Computed values

With r²SCAN, we obtain for MgTiN2 (Pnma) a cell parameter a of 6.074 angstrom, a unit-cell parameter b of 4.256 angstrom and a c-axis lattice parameter of 7.081 angstrom.
With GGA-PBE, we obtain for trigonal PtSeTe (P-3m1, trigonal) a cell parameter a of 3.955 angstrom, a c-axis lattice parameter of 10.37 angstrom, a ρ_calc of 9.496 g/cm3, an average nearest-neighbour interatomic distance of 2.643 angstrom and a shortest interatomic distance of 2.585 angstrom.
With GGA-PBEsol, we obtain for WMo4 (Fmmm) a cell parameter a of 3.138 angstrom, a unit-cell parameter b of 4.439 angstrom, a c-axis lattice parameter of 22.16 angstrom, a ρ_calc of 12.21 g/cm3, an average nearest-neighbour interatomic distance of 2.712 angstrom and a shortest interatomic distance of 2.709 angstrom.
Calculations on In3GaO6 (R3) with LDA yield a cell parameter a of 5.346 angstrom and a c-axis lattice parameter of 14.08 angstrom.
Calculations on rhombohedral Fe3Co3Si2 (R3m, rhombohedral) with GGA-PBEsol yield a cell parameter a of 3.919 angstrom and a c-axis lattice parameter of 19.21 angstrom.
Calculations on A-type Y2O3 (P-3m1) with GGA-PBE yield a cell parameter a of 3.670 angstrom, a c-axis lattice parameter of 5.901 angstrom, a ρ_calc of 5.449 g/cm3, an average nearest-neighbour interatomic distance of 2.280 angstrom and a shortest interatomic distance of 2.205 angstrom. Experimentally, Y2O3 (bcc, Ia-3) has a density of 5.03 g/cm³.
With GGA-PBE, we obtain for Cl_O (next to 4 La) in cubic lanthanum zirconium oxide (Fd-3m, cubic) (sublattice concentration 1/28) a cell parameter a of 11.01 angstrom, an average distance from the dopant site to its 4 nearest neighbors of 2.696 angstrom and a ΔV/V (per-atom volumes) of 4.144 %.
With r²SCAN, we obtain for Zn_Al (next to 8 Al and 4 W) in tetragonal NbWAl6 (P4/mmm, tetragonal) (doped with 8.33% zinc) a cell parameter a of 3.805 angstrom, a c-axis lattice parameter of 8.409 angstrom, an average distance from the dopant site to its 12 nearest neighbors of 2.766 angstrom and a ΔV/V (per-atom volumes) of -0.596 %.
Calculations on N substituting for O (next to 2 Ga and 2 In) in InGaO3 (R32) (8.33% N) with GGA-PBEsol yield a cell parameter a of 5.292 angstrom, a c-axis lattice parameter of 13.97 angstrom, an average distance from the dopant site to its 4 nearest neighbors of 2.094 angstrom and a ΔV/V (per-atom volumes) of 0.895 %.
Calculations on S_N (site 3 of 8) in monoclinic ordered Sn0.5Ge0.5Si2N4 (Pm, monoclinic) (sublattice concentration 1/16) with GGA-PBE yield a cell parameter a of 7.694 angstrom, a unit-cell parameter b of 3.075 angstrom, a c-axis lattice parameter of 7.931 angstrom, an average distance from the dopant site to its 3 nearest neighbors of 2.208 angstrom and a ΔV/V (per-atom volumes) of 1.830 %.
With GGA-PBE, we obtain for Ga3AlAs4 (P3m1) a cell parameter a of 4.063 angstrom and a c-axis lattice parameter of 13.36 angstrom.
Calculations on Mg_Ga (next to 3 P and 1 Sb) in trigonal ordered GaP0.5Sb0.5 (P3m1, trigonal) (sublattice concentration 1/18) with r²SCAN yield a cell parameter a of 4.075 angstrom, a c-axis lattice parameter of 6.811 angstrom, an average distance from the dopant site to its 4 nearest neighbors of 2.612 angstrom and a ΔV/V (per-atom volumes) of 0.468 %.
Calculations on Nb_Hf in orthorhombic ordered Hf0.5Ti0.5O2 (Pmc2_1, orthorhombic) (sublattice concentration 1/4) with r²SCAN yield a cell parameter a of 3.902 angstrom, a unit-cell parameter b of 9.188 angstrom, a c-axis lattice parameter of 6.149 angstrom, an average distance from the dopant site to its 5 nearest neighbors of 1.925 angstrom and a ΔV/V (per-atom volumes) of -0.248 %.
Calculations on In3GaSe2S2 (P3m1) (under +1.5% of biaxial strain in the (0001) plane) with PBE+D3(BJ) yield a cell parameter a of 3.942 angstrom and a c-axis lattice parameter of 16.04 angstrom.
Calculations on S substituting for N (next to 1 Ga and 3 In) in InGaN2 (R3m) (12.5% S) with GGA-PBEsol yield a cell parameter a of 3.424 angstrom, a c-axis lattice parameter of 17.08 angstrom, an average distance from the dopant site to its 4 nearest neighbors of 2.369 angstrom and a ΔV/V (per-atom volumes) of 7.788 %.
With GGA-PBEsol, we obtain for tetragonal CeCuSb2 (P4/nmm, tetragonal) a cell parameter a of 4.331 angstrom, a c-axis lattice parameter of 9.617 angstrom, a ρ_calc of 8.231 g/cm3, an average nearest-neighbour interatomic distance of 2.885 angstrom and a shortest interatomic distance of 2.650 angstrom. As measured, CeCuSb2 (P4/nmm) has a = 4.337, c = 10.233 Å (tetragonal ZrCuSi2-type, single crystal).
With GGA-PBE, we obtain for a (001) film of scandium(III) nitride (with a thickness of about 14 Å) a cell parameter a of 3.195 angstrom, an average nearest-neighbour interatomic distance of 2.209 angstrom and a z_max − z_min of the atomic positions of 11.16 angstrom.
With GGA-PBE, we obtain for Ga6P5As (C2) a cell parameter a of 12.39 angstrom, a unit-cell parameter b of 5.539 angstrom, a c-axis lattice parameter of 7.845 angstrom, a ρ_calc of 4.213 g/cm3, an average nearest-neighbour interatomic distance of 2.390 angstrom and a lattice angle β of the conventional cell of 108.4 °.
Calculations on monoclinic Ni5Ag2 (C2/m, monoclinic) with GGA-PBE yield a cell parameter a of 10.67 angstrom, a unit-cell parameter b of 2.676 angstrom, a c-axis lattice parameter of 6.594 angstrom, a ρ_calc of 9.381 g/cm3, an average nearest-neighbour interatomic distance of 2.494 angstrom and a lattice angle β of the conventional cell of 106.8 °.
With GGA-PBEsol, we obtain for tetragonal ordered SrHf0.5Ti0.5O3 (I4/m, tetragonal) a cell parameter a of 5.610 angstrom, a c-axis lattice parameter of 8.067 angstrom, a ρ_calc of 6.508 g/cm3, an average nearest-neighbour interatomic distance of 2.099 angstrom and a shortest interatomic distance of 1.961 angstrom.
With GGA-PBE, we obtain for Bi substituting for Sn (3-fold site) in Ge2Si3C3Sn2 (R3m) (1 in 8) a cell parameter a of 3.648 angstrom, a c-axis lattice parameter of 45.40 angstrom, an average distance from the dopant site to its 3 nearest neighbors of 2.357 angstrom and a ΔV/V (per-atom volumes) of 1.570 %.
With GGA-PBE, we obtain for Al_Si (next to 3 Ge and 1 Si) in trigonal ordered Sn0.125Si0.375Ge0.5 (P3m1, trigonal) (sublattice concentration 1/12) a cell parameter a of 4.056 angstrom, a c-axis lattice parameter of 13.46 angstrom, an average distance from the dopant site to its 4 nearest neighbors of 2.463 angstrom and a ΔV/V (per-atom volumes) of 0.437 %.
Calculations on SiGe5N8 (Pm) with GGA-PBE yield a cell parameter a of 8.068 angstrom, a unit-cell parameter b of 3.091 angstrom and a c-axis lattice parameter of 8.082 angstrom.
Calculations on Si substituting for N (site 5 of 6) in ScAl5N6 (Cm) (1 in 18) with GGA-PBEsol yield a cell parameter a of 11.61 angstrom, a unit-cell parameter b of 3.210 angstrom, a c-axis lattice parameter of 7.675 angstrom, an average distance from the dopant site to its 4 nearest neighbors of 2.329 angstrom and a ΔV/V (per-atom volumes) of 4.635 %.
Calculations on Cl_O (site 1 of 7) in monoclinic Ba2Ti6O13 (C2/m, monoclinic) (doped with 7.69% chlorine) with GGA-PBE yield a cell parameter a of 15.69 angstrom, a unit-cell parameter b of 3.985 angstrom, a c-axis lattice parameter of 9.352 angstrom, an average distance from the dopant site to its 2 nearest neighbors of 2.506 angstrom and a ΔV/V (per-atom volumes) of 6.891 %.
Calculations on Zr2Au (I4/mmm) with GGA-PBE yield a cell parameter a of 3.305 angstrom and a c-axis lattice parameter of 11.70 angstrom. In the lab, it shows a = 3.28, c = 11.6 Å (C11b).
With GGA-PBE, we obtain for rhombohedral ordered In0.5Al0.5As0.5Sb0.5 (R3m, rhombohedral) a cell parameter a of 4.396 angstrom, a c-axis lattice parameter of 21.43 angstrom, a ρ_calc of 4.701 g/cm3, an average nearest-neighbour interatomic distance of 2.585 angstrom and an As–neighbour distance averaged over the 4 closest atoms of 2.638 angstrom.
With GGA-PBEsol, we obtain for Zn_Li in inverse perovskite barium lithium fluoride (sublattice concentration 1/8) a cell parameter a of 3.991 angstrom, an average distance from the dopant site to its 6 nearest neighbors of 2.022 angstrom and a ΔV/V (per-atom volumes) of 2.799 %.
Calculations on Ta3NbC4 (Pm-3m) with GGA-PBE yield a cell parameter a of 4.476 angstrom.
With GGA-PBEsol, we obtain for Cd_As in a sheet of arsenous iodide (sublattice concentration 1/8) a cell parameter a of 7.069 angstrom, a z_max − z_min of the atomic positions of 3.438 angstrom, an average distance from the dopant site to its 6 nearest neighbors of 2.940 angstrom and a per-atom area change ΔA/A0 of -0.663 %.
With GGA-PBEsol, we obtain for tetragonal WMoN (I-4m2, tetragonal) a cell parameter a of 4.232 angstrom, a c-axis lattice parameter of 7.946 angstrom, a ρ_calc of 13.71 g/cm3, an average nearest-neighbour interatomic distance of 2.089 angstrom and a shortest interatomic distance of 2.073 angstrom.
Calculations on monoclinic ordered Zr0.5Ti0.5O2 (P2_1, monoclinic) with GGA-PBE yield a cell parameter a of 5.021 angstrom, a unit-cell parameter b of 5.083 angstrom, a c-axis lattice parameter of 5.207 angstrom, a ρ_calc of 5.145 g/cm3, an average nearest-neighbour interatomic distance of 1.993 angstrom and a lattice angle β of the conventional cell of 99.45 °. When Zr0.5Ti0.5O2 (orthorhombic, Pbcn) is measured, the density is 5.06 g/cm³.